At the PBE level, MgZnO2 (P3m1) (+3% biaxial strain in the (0001) plane) (remark: without LO-TO splitting) shows a maximum zone-center phonon frequency (no LO-TO splitting) of 492 cm^-1.

According to PET-OMat-S (machine-learned potential), CuAl5 (Pmmn) (remark: without LO-TO splitting) has a maximum zone-center phonon frequency (no LO-TO splitting) of 348 cm^-1.

According to r2SCAN, GaIn2As2Sb (P3m1) (remark: without LO-TO splitting) has a maximum zone-center phonon frequency (no LO-TO splitting) of 244 cm^-1.

According to PBE, Sn4C3Ge (P-43m) (remark: without LO-TO splitting) has a maximum zone-center phonon frequency (no LO-TO splitting) of 499 cm^-1.

According to PBE, YGaP2 (P-4m2) (remark: without LO-TO splitting) has a maximum zone-center phonon frequency (no LO-TO splitting) of 325 cm^-1.

According to PET-MAD-S 1.6 (machine-learned potential), Se3MoO12 (P4mm) (remark: without LO-TO splitting) has a maximum zone-center phonon frequency (no LO-TO splitting) of 1035 cm^-1.

According to PBE, fluorite-type platinum dialuminide (Fm-3m) ((001) biaxial strain, ε = +2%) (remark: without LO-TO splitting) has a maximum zone-center phonon frequency (no LO-TO splitting) of 303 cm^-1.

According to PET-OMAD-S (machine-learned potential), B1 lutetium monosulfide (remark: without LO-TO splitting) has a maximum zone-center phonon frequency (no LO-TO splitting) of 241 cm^-1.

According to PBEsol, Au3In2 (C2/m) (remark: without LO-TO splitting) has a maximum zone-center phonon frequency (no LO-TO splitting) of 172 cm^-1.

As measured, unstrained C (diamond, Fd-3m) has a highest zone-centre phonon of 1332 cm⁻¹ (single crystal, Raman). According to GFN1-xTB (tight binding), C (Fd-3m) (+3% biaxial strain in the (110) plane) (remark: without LO-TO splitting) has a maximum zone-center phonon frequency (no LO-TO splitting) of 1291 cm^-1.

In experiments on BaTiO3 (P4mm) at ambient pressure, the highest zone-centre phonon is 519 cm⁻¹ (polycrystal, Raman). According to optB88-vdW, tetragonal barium titanate (8 GPa) (remark: without LO-TO splitting) has a maximum zone-center phonon frequency (no LO-TO splitting) of 505 cm^-1.

At the PET-MAD-S 1.6+D3(BJ) (machine-learned potential) level, YSc2InN4 (R3m) (remark: without LO-TO splitting) shows a maximum zone-center phonon frequency (no LO-TO splitting) of 649 cm^-1.

At the MACE-MPA-0 (machine-learned potential) level, In5NP4 (R3m) (remark: without LO-TO splitting) shows a maximum zone-center phonon frequency (no LO-TO splitting) of 510 cm^-1.

Experiment gives unstrained TiO2 (P42/mnm) a highest zone-centre phonon of 828 cm⁻¹ (300 K, polarised Raman). According to PBE, titanium dioxide (TiO2) (P42/nmc) (fixed HfO2 cell) (remark: without LO-TO splitting) has a maximum zone-center phonon frequency (no LO-TO splitting) of 563 cm^-1.

At the PBE level, cesium calcium bromide (CsCaBr3) (Pm-3m) (fixed CsPbBr3 cell) (remark: without LO-TO splitting) shows a maximum zone-center phonon frequency (no LO-TO splitting) of 117 cm^-1.

As measured, GaN (F-43m) has a highest zone-centre phonon of 552 cm⁻¹. At the Tersoff (force field) level, zinc-blende GaN (F-43m) (remark: without LO-TO splitting) shows a maximum zone-center phonon frequency (no LO-TO splitting) of 788 cm^-1.

At the PET-MAD-S 1.6 (machine-learned potential) level, ZrTaSi2 (Pmc21) (remark: without LO-TO splitting) shows a maximum zone-center phonon frequency (no LO-TO splitting) of 445 cm^-1.

At the MACE-MPA-0+D3(BJ) (machine-learned potential) level, WMoS2Te2 (P-6m2) (2 GPa) (remark: without LO-TO splitting) shows a maximum zone-center phonon frequency (no LO-TO splitting) of 413 cm^-1.

At the SevenNet-l3i5 (machine-learned potential) level, Pd2BC2 (I4/mmm) (remark: without LO-TO splitting) shows a maximum zone-center phonon frequency (no LO-TO splitting) of 1331 cm^-1.

At the PBE level, SrHgPBr (Pmm2) (+2% strain applied along the [001] axis) (remark: without LO-TO splitting) shows a maximum zone-center phonon frequency (no LO-TO splitting) of 332 cm^-1.

According to PET-OMat-S (machine-learned potential), NiCuAl2 (P-6m2) (remark: without LO-TO splitting) has a maximum zone-center phonon frequency (no LO-TO splitting) of 341 cm^-1.

According to PBEsol, sodium hexafluorophosphate (NaPF6) (Fm-3m) (remark: doubtful; without LO-TO splitting) has a maximum zone-center phonon frequency (no LO-TO splitting) of 802 cm^-1.

According to PBEsol, In3GaP4 (Amm2) (+2.25% shear strain between [100] and [010]) (remark: without LO-TO splitting) has a maximum zone-center phonon frequency (no LO-TO splitting) of 339 cm^-1.

At the LDA level, ordered BeSe0.75S0.25 (P-43m) ((111) biaxial strain, ε = -3%) (remark: doubtful; without LO-TO splitting) shows a maximum zone-center phonon frequency (no LO-TO splitting) of 698 cm^-1.